formula  space group  theory  result  lab value
Ga4AlN5  P63mc  r2SCAN meta-GGA  calculated least direct gap 2.69 eV  Al0.2Ga0.8N (alloy, P63mc): band gap = 3.81 eV (film, photoluminescence peak)
CsTl2LuF6  #7  DFT (PBE)  density 6.15 g/cm³; energy above competing phases -2 meV/atom; cohesive energy 4.47 eV/atom  -
eta-MgZn2  -  r2SCAN meta-GGA  bulk modulus 76 GPa  bulk modulus = 59.4 GPa (C14)
Li2MoN2  #164  HSE06 hybrid DFT  net moment 0.07 μB/atom  -
LiLaAl2  #63  r2SCAN meta-GGA  volume 24.5 Å³/atom  -
RbNaCrO4  #173  r²SCAN+rVV10  volume 17.9 Å³/atom  -
Li2CuP  #194  HSE06 hybrid DFT  energy of formation -0.65 eV/atom  -
Cs2AcSe2  #166  r2SCAN meta-GGA  volume 50.0 Å³/atom  -